Relaxed structures from a DFT study of Cd on W's site in WSe2 (P63/mmc)

They can include metastable forms and reference structures, such as a clean host or a free molecule. Learned potentials proposed many of the starting structures, and made any amorphous part.

A periodic cell (CdSe36W17, charge +2), relaxed in DD-RSH-CAM:
54
Lattice="9.9001 0 0 4.95 8.5737 0 0 0 13.1509" pbc="T T T"
Se 8.285 6.714 1.547
Se 1.837 0.815 1.555
Se 5.02 0.949 1.608
Se 8.21 0.886 1.61
Se 9.845 4.034 1.567
Se 4.974 6.662 1.627
Se 11.532 6.672 1.59
Se 3.258 3.787 1.665
Se 6.619 3.795 1.66
W 13.161 7.58 3.239
W 3.36 1.82 3.267
W 6.555 1.882 3.339
Cd 10.026 1.989 3.287
W 4.949 4.757 3.287
W 8.204 4.918 3.282
W 11.509 4.865 3.302
W 6.704 7.501 3.295
W 9.915 7.633 3.287
Se 3.255 3.786 4.905
Se 6.615 3.831 4.947
Se 4.945 6.68 4.919
Se 1.797 0.795 5.001
Se 4.935 0.941 4.981
Se 8.175 0.938 4.969
Se 9.88 4.053 5.02
Se 8.303 6.684 5.028
Se 11.576 6.733 4.969
Se 3.312 1.909 8.214
Se 6.612 1.903 8.209
Se 9.91 1.908 8.211
Se 4.954 4.768 8.213
Se 8.259 4.767 8.212
Se 11.56 4.769 8.21
Se 6.607 7.622 8.215
Se 9.909 7.627 8.216
Se 13.213 7.628 8.212
W 1.667 0.967 9.864
W 4.971 0.965 9.864
W 8.264 0.961 9.862
W 3.312 3.818 9.863
W 6.615 3.821 9.856
W 9.919 3.822 9.86
W 4.965 6.68 9.868
W 8.263 6.676 9.862
W 11.569 6.684 9.861
Se 3.31 1.909 11.516
Se 6.614 1.913 11.512
Se 9.907 1.913 11.514
Se 4.957 4.764 11.512
Se 8.255 4.768 11.509
Se 11.56 4.771 11.511
Se 6.61 7.626 11.511
Se 9.91 7.625 11.509
Se 13.205 7.632 11.517

A periodic cell (CdSe36W17, charge +1, net moment 1 μB), relaxed in DD-RSH-CAM:
54
Lattice="9.9001 0 0 4.95 8.5737 0 0 0 13.1509" pbc="T T T"
Se 8.287 6.707 1.533
Se 1.832 0.798 1.576
Se 4.996 0.934 1.587
Se 9.846 4.054 1.576
Se 4.955 6.658 1.634
Se 11.534 6.701 1.582
Se 8.211 0.909 1.653
Se 3.241 3.782 1.674
Se 6.607 3.804 1.651
W 3.381 1.806 3.278
W 6.527 1.894 3.309
Cd 10.038 2 3.296
W 4.942 4.755 3.289
W 8.174 4.936 3.288
W 11.503 4.892 3.292
W 6.699 7.467 3.291
W 9.904 7.631 3.288
W 13.16 7.553 3.275
Se 8.186 0.924 4.938
Se 3.24 3.777 4.898
Se 6.604 3.819 4.941
Se 4.946 6.665 4.934
Se 1.816 0.787 4.995
Se 4.956 0.929 4.996
Se 9.86 4.062 5.009
Se 8.295 6.693 5.044
Se 11.549 6.719 4.99
Se 3.31 1.911 8.209
Se 6.612 1.909 8.207
Se 9.911 1.911 8.206
Se 4.955 4.767 8.207
Se 8.256 4.768 8.21
Se 11.561 4.769 8.207
Se 6.607 7.623 8.212
Se 9.912 7.629 8.212
Se 13.211 7.628 8.208
W 1.665 0.964 9.862
W 4.968 0.966 9.861
W 8.267 0.964 9.861
W 3.314 3.82 9.862
W 6.612 3.821 9.86
W 9.916 3.822 9.86
W 4.963 6.677 9.863
W 8.264 6.678 9.861
W 11.569 6.68 9.862
Se 3.311 1.91 11.516
Se 6.612 1.911 11.514
Se 9.91 1.912 11.516
Se 4.956 4.765 11.517
Se 8.256 4.768 11.511
Se 11.56 4.769 11.514
Se 6.607 7.624 11.512
Se 9.913 7.627 11.511
Se 13.209 7.629 11.517

A periodic cell (CdSe36W17), relaxed in DD-RSH-CAM:
54
Lattice="9.9001 0 0 4.95 8.5737 0 0 0 13.1509" pbc="T T T"
Se 8.294 6.697 1.536
Se 1.832 0.798 1.567
Se 4.985 0.943 1.602
Se 8.196 0.916 1.615
Se 6.61 3.81 1.646
Se 9.861 4.056 1.569
Se 4.954 6.667 1.641
Se 11.557 6.711 1.6
Se 3.244 3.78 1.678
W 3.375 1.803 3.288
W 6.551 1.89 3.287
Cd 10.051 2.002 3.286
W 4.945 4.756 3.287
W 8.18 4.934 3.289
W 11.501 4.886 3.287
W 6.704 7.472 3.285
W 9.907 7.628 3.287
W 13.17 7.575 3.287
Se 3.245 3.78 4.897
Se 6.61 3.809 4.929
Se 4.955 6.668 4.931
Se 1.831 0.799 5.003
Se 4.988 0.942 4.973
Se 8.198 0.916 4.958
Se 9.862 4.058 5.01
Se 8.293 6.699 5.038
Se 11.558 6.71 4.974
Se 3.31 1.91 8.208
Se 6.61 1.91 8.208
Se 9.911 1.911 8.207
Se 4.955 4.766 8.208
Se 8.256 4.767 8.21
Se 11.56 4.769 8.207
Se 6.607 7.625 8.212
Se 9.911 7.629 8.212
Se 13.21 7.628 8.207
W 1.666 0.963 9.864
W 4.966 0.967 9.863
W 8.267 0.964 9.863
W 3.313 3.819 9.863
W 6.612 3.82 9.863
W 9.915 3.822 9.861
W 4.963 6.676 9.862
W 8.264 6.678 9.862
W 11.569 6.678 9.862
Se 3.309 1.91 11.519
Se 6.611 1.909 11.518
Se 9.91 1.912 11.518
Se 4.956 4.765 11.517
Se 8.257 4.767 11.513
Se 11.56 4.769 11.517
Se 6.607 7.624 11.515
Se 9.913 7.626 11.513
Se 13.21 7.627 11.517

A periodic cell (CdSe36W17, charge -1, net moment 1 μB), relaxed in DD-RSH-CAM:
54
Lattice="9.9001 0 0 4.95 8.5737 0 0 0 13.1509" pbc="T T T"
Se 1.796 0.82 1.567
Se 4.948 0.939 1.604
Se 8.145 0.89 1.615
Se 9.861 4.011 1.57
Se 4.943 6.683 1.648
Se 8.278 6.689 1.554
Se 11.531 6.685 1.595
Se 3.266 3.796 1.665
Se 6.609 3.801 1.655
W 3.359 1.846 3.285
W 6.518 1.873 3.289
Cd 9.984 1.964 3.299
W 4.944 4.766 3.287
W 8.208 4.911 3.287
W 11.524 4.861 3.285
W 6.694 7.509 3.284
W 9.884 7.613 3.286
W 13.128 7.559 3.289
Se 3.264 3.795 4.907
Se 6.609 3.802 4.921
Se 4.946 6.683 4.926
Se 1.799 0.817 5.004
Se 4.945 0.937 4.969
Se 8.134 0.883 4.974
Se 9.86 4.016 5.008
Se 8.277 6.69 5.016
Se 11.529 6.681 4.977
Se 3.298 1.905 8.201
Se 6.598 1.903 8.201
Se 9.899 1.904 8.199
Se 4.946 4.761 8.201
Se 8.246 4.761 8.202
Se 11.548 4.761 8.2
Se 6.596 7.62 8.204
Se 9.898 7.623 8.206
Se 13.198 7.621 8.2
W 1.654 0.956 9.858
W 4.953 0.96 9.859
W 8.253 0.956 9.857
W 3.301 3.813 9.858
W 6.602 3.813 9.858
W 9.903 3.816 9.857
W 4.951 6.671 9.858
W 8.25 6.67 9.858
W 11.557 6.67 9.857
Se 3.297 1.904 11.516
Se 6.6 1.903 11.516
Se 9.898 1.905 11.515
Se 4.947 4.76 11.514
Se 8.247 4.76 11.511
Se 11.548 4.761 11.514
Se 6.596 7.619 11.513
Se 9.9 7.619 11.51
Se 13.198 7.621 11.514

A periodic cell (CdSe36W17, charge -2, net moment 2 μB), relaxed in DD-RSH-CAM with forces of up to 0.12 eV/Å left:
54
Lattice="9.9001 0 0 4.95 8.5737 0 0 0 13.1509" pbc="T T T"
Se 1.793 0.844 1.573
Se 4.964 0.933 1.574
Se 8.151 0.894 1.607
Se 9.881 4.005 1.567
Se 8.277 6.691 1.58
Se 11.539 6.702 1.578
Se 3.258 3.786 1.675
Se 6.611 3.809 1.652
Se 4.952 6.672 1.65
W 3.399 1.827 3.286
W 6.501 1.875 3.282
Cd 9.967 1.96 3.286
W 4.943 4.757 3.284
W 8.222 4.881 3.284
W 11.532 4.891 3.283
W 6.677 7.535 3.284
W 13.133 7.547 3.286
W 9.909 7.631 3.284
Se 3.257 3.789 4.894
Se 6.612 3.808 4.913
Se 4.952 6.671 4.921
Se 1.794 0.844 4.995
Se 4.968 0.931 4.995
Se 8.152 0.891 4.963
Se 9.881 4.005 5.002
Se 8.277 6.69 4.988
Se 11.538 6.698 4.99
Se 3.298 1.903 8.204
Se 6.6 1.902 8.203
Se 9.899 1.904 8.204
Se 4.947 4.762 8.204
Se 8.247 4.761 8.204
Se 11.547 4.761 8.202
Se 6.596 7.62 8.204
Se 9.898 7.623 8.209
Se 13.198 7.624 8.2
W 1.655 0.954 9.859
W 4.953 0.96 9.861
W 8.252 0.955 9.86
W 3.301 3.812 9.86
W 6.601 3.811 9.86
W 9.902 3.817 9.86
W 4.95 6.671 9.86
W 8.248 6.669 9.86
W 11.557 6.67 9.858
Se 3.296 1.902 11.518
Se 6.602 1.901 11.519
Se 9.899 1.904 11.515
Se 4.948 4.76 11.515
Se 8.247 4.76 11.514
Se 11.549 4.762 11.515
Se 6.597 7.62 11.516
Se 9.9 7.618 11.511
Se 13.198 7.622 11.516

A periodic cell (CdSe36W17, charge -3, net moment 1 μB), relaxed in DD-RSH-CAM:
54
Lattice="9.9001 0 0 4.95 8.5737 0 0 0 13.1509" pbc="T T T"
Se 1.79 0.844 1.568
Se 4.95 0.937 1.598
Se 8.137 0.887 1.613
Se 6.595 3.816 1.645
Se 9.871 3.979 1.562
Se 8.276 6.674 1.58
Se 11.527 6.676 1.578
Se 3.273 3.806 1.66
Se 4.946 6.697 1.665
W 3.376 1.87 3.288
W 6.5 1.895 3.286
Cd 9.973 1.953 3.294
W 4.941 4.769 3.288
W 8.211 4.866 3.285
W 11.541 4.865 3.286
W 6.707 7.546 3.289
W 13.094 7.546 3.292
W 9.895 7.599 3.287
Se 3.272 3.806 4.915
Se 6.598 3.815 4.925
Se 4.948 6.693 4.918
Se 1.797 0.839 5.013
Se 4.952 0.935 4.976
Se 8.135 0.881 4.969
Se 9.871 3.978 5.01
Se 8.277 6.671 4.993
Se 11.524 6.671 4.997
Se 3.298 1.904 8.196
Se 6.6 1.902 8.196
Se 9.899 1.906 8.197
Se 4.948 4.763 8.196
Se 8.247 4.761 8.196
Se 11.548 4.761 8.194
Se 6.596 7.619 8.196
Se 9.899 7.623 8.203
Se 13.198 7.624 8.193
W 1.657 0.953 9.856
W 4.953 0.963 9.859
W 8.252 0.955 9.857
W 3.3 3.813 9.857
W 6.602 3.811 9.857
W 9.902 3.819 9.858
W 4.951 6.673 9.857
W 8.247 6.668 9.857
W 11.558 6.668 9.856
Se 3.296 1.904 11.52
Se 6.602 1.901 11.521
Se 9.9 1.904 11.516
Se 4.948 4.762 11.518
Se 8.245 4.76 11.518
Se 11.548 4.762 11.519
Se 6.598 7.62 11.518
Se 9.9 7.619 11.512
Se 13.197 7.623 11.518

A periodic cell (CdSe36W17, charge -4), relaxed in DD-RSH-CAM:
54
Lattice="9.9001 0 0 4.95 8.5737 0 0 0 13.1509" pbc="T T T"
Se 1.779 0.861 1.579
Se 4.966 0.935 1.562
Se 8.139 0.889 1.584
Se 6.607 3.815 1.644
Se 9.888 3.994 1.565
Se 8.271 6.692 1.596
Se 11.546 6.706 1.572
Se 3.267 3.792 1.666
Se 4.957 6.669 1.652
W 3.411 1.834 3.286
W 6.486 1.879 3.28
Cd 9.94 1.944 3.284
W 4.944 4.756 3.284
W 8.236 4.867 3.279
W 11.541 4.894 3.282
W 13.131 7.533 3.291
W 6.671 7.552 3.291
W 9.912 7.634 3.285
Se 3.265 3.794 4.902
Se 6.612 3.814 4.913
Se 4.956 6.662 4.931
Se 1.788 0.856 5.001
Se 4.973 0.934 5.005
Se 8.141 0.883 4.986
Se 9.887 3.983 4.995
Se 8.274 6.686 4.973
Se 11.541 6.698 5
Se 3.298 1.903 8.195
Se 6.603 1.898 8.194
Se 9.901 1.908 8.2
Se 4.95 4.762 8.192
Se 8.245 4.761 8.197
Se 11.55 4.761 8.195
Se 6.595 7.615 8.195
Se 9.901 7.622 8.202
Se 13.198 7.625 8.189
W 1.66 0.948 9.857
W 4.953 0.963 9.86
W 8.251 0.954 9.859
W 3.304 3.812 9.859
W 6.601 3.806 9.859
W 9.901 3.824 9.862
W 4.948 6.672 9.86
W 8.246 6.669 9.86
W 11.56 6.668 9.858
Se 3.297 1.904 11.525
Se 6.603 1.899 11.53
Se 9.902 1.905 11.518
Se 4.951 4.763 11.526
Se 8.241 4.761 11.522
Se 11.551 4.763 11.523
Se 6.596 7.619 11.524
Se 9.902 7.621 11.517
Se 13.197 7.626 11.524

A periodic cell (CdSe36W17, charge -2), relaxed in DD-RSH-CAM with forces of up to 0.11 eV/Å left:
54
Lattice="9.9001 0 0 4.95 8.5737 0 0 0 13.1509" pbc="T T T"
Se 1.788 0.84 1.579
Se 4.934 0.949 1.625
Se 8.108 0.859 1.592
Se 3.303 3.825 1.647
Se 6.62 3.815 1.647
Se 9.881 3.974 1.589
Se 8.291 6.681 1.564
Se 11.528 6.661 1.582
Se 4.958 6.708 1.657
W 3.345 1.914 3.281
W 6.524 1.899 3.285
Cd 9.924 1.921 3.287
W 4.966 4.784 3.284
W 11.568 4.844 3.284
W 8.24 4.891 3.283
W 6.728 7.542 3.283
W 13.106 7.542 3.283
W 9.894 7.589 3.282
Se 4.932 0.947 4.94
Se 3.301 3.824 4.92
Se 6.621 3.815 4.92
Se 4.959 6.709 4.912
Se 1.789 0.837 4.986
Se 8.105 0.856 4.978
Se 9.883 3.978 4.984
Se 8.291 6.682 5.002
Se 11.528 6.659 4.984
Se 3.298 1.905 8.204
Se 6.599 1.903 8.203
Se 9.9 1.904 8.205
Se 4.949 4.763 8.205
Se 8.249 4.762 8.203
Se 11.548 4.761 8.2
Se 6.598 7.621 8.205
Se 9.9 7.624 8.21
Se 13.198 7.622 8.202
W 1.657 0.955 9.861
W 4.952 0.963 9.862
W 8.251 0.954 9.86
W 3.3 3.813 9.86
W 6.604 3.812 9.86
W 9.903 3.818 9.859
W 4.953 6.673 9.86
W 8.249 6.67 9.86
W 11.558 6.667 9.86
Se 3.297 1.904 11.52
Se 6.601 1.902 11.519
Se 9.899 1.905 11.514
Se 4.95 4.762 11.515
Se 8.249 4.761 11.516
Se 11.549 4.761 11.517
Se 6.599 7.621 11.518
Se 9.902 7.619 11.512
Se 13.198 7.622 11.518

A periodic cell (CdSe36W17, net moment 2 μB), relaxed in DD-RSH-CAM:
54
Lattice="9.9001 0 0 4.95 8.5737 0 0 0 13.1509" pbc="T T T"
Se 8.287 6.694 1.547
Se 1.806 0.82 1.577
Se 4.954 0.93 1.582
Se 8.151 0.883 1.644
Se 6.616 3.806 1.647
Se 9.863 4.016 1.575
Se 4.956 6.678 1.635
Se 11.518 6.681 1.575
Se 3.276 3.803 1.66
W 3.376 1.857 3.281
W 6.506 1.889 3.292
Cd 9.996 1.974 3.286
W 4.956 4.771 3.284
W 8.205 4.919 3.286
W 11.54 4.868 3.286
W 6.704 7.497 3.284
W 13.136 7.534 3.276
W 9.89 7.618 3.284
Se 8.145 0.89 4.928
Se 3.277 3.8 4.908
Se 6.614 3.811 4.928
Se 4.953 6.682 4.927
Se 1.801 0.816 4.987
Se 4.941 0.926 4.988
Se 9.868 4.022 4.998
Se 8.288 6.693 5.021
Se 11.528 6.692 4.991
Se 3.297 1.904 8.205
Se 6.598 1.903 8.205
Se 9.898 1.904 8.202
Se 4.946 4.761 8.203
Se 8.245 4.761 8.206
Se 11.548 4.761 8.203
Se 6.595 7.618 8.207
Se 9.898 7.622 8.209
Se 13.198 7.62 8.205
W 1.652 0.956 9.86
W 4.952 0.959 9.86
W 8.255 0.957 9.86
W 3.302 3.813 9.86
W 6.601 3.813 9.859
W 9.903 3.813 9.859
W 4.952 6.669 9.86
W 8.251 6.67 9.859
W 11.555 6.67 9.859
Se 3.297 1.904 11.516
Se 6.599 1.903 11.514
Se 9.898 1.904 11.517
Se 4.946 4.76 11.516
Se 8.245 4.76 11.512
Se 11.548 4.76 11.514
Se 6.596 7.617 11.513
Se 9.9 7.619 11.51
Se 13.198 7.62 11.514

A periodic cell (CdSe36W17, charge -1, net moment 3 μB), relaxed in DD-RSH-CAM:
54
Lattice="9.9001 0 0 4.95 8.5737 0 0 0 13.1509" pbc="T T T"
Se 1.794 0.848 1.552
Se 4.976 0.941 1.602
Se 8.155 0.885 1.579
Se 9.875 3.991 1.56
Se 4.954 6.673 1.646
Se 8.271 6.687 1.593
Se 11.538 6.685 1.598
Se 3.271 3.799 1.658
Se 6.613 3.803 1.656
W 3.361 1.845 3.276
W 6.534 1.871 3.296
Cd 9.955 1.949 3.285
W 4.941 4.756 3.284
W 8.244 4.854 3.287
W 11.528 4.851 3.289
W 6.67 7.569 3.283
W 9.905 7.627 3.284
W 13.139 7.578 3.275
Se 3.272 3.793 4.908
Se 6.609 3.812 4.923
Se 4.949 6.679 4.915
Se 1.78 0.845 5.004
Se 4.951 0.939 4.969
Se 8.144 0.897 4.993
Se 9.884 4 5.019
Se 8.272 6.685 4.975
Se 11.55 6.7 4.969
Se 3.298 1.903 8.205
Se 6.599 1.903 8.203
Se 9.899 1.904 8.203
Se 4.946 4.762 8.203
Se 8.247 4.761 8.204
Se 11.548 4.762 8.203
Se 6.596 7.619 8.205
Se 9.898 7.62 8.207
Se 13.199 7.621 8.204
W 1.655 0.956 9.86
W 4.954 0.959 9.86
W 8.254 0.957 9.859
W 3.303 3.813 9.86
W 6.602 3.813 9.858
W 9.904 3.816 9.859
W 4.952 6.671 9.861
W 8.251 6.671 9.859
W 11.557 6.671 9.859
Se 3.298 1.903 11.517
Se 6.6 1.904 11.516
Se 9.898 1.904 11.516
Se 4.948 4.76 11.516
Se 8.246 4.76 11.514
Se 11.548 4.762 11.514
Se 6.597 7.619 11.515
Se 9.899 7.619 11.512
Se 13.198 7.621 11.516
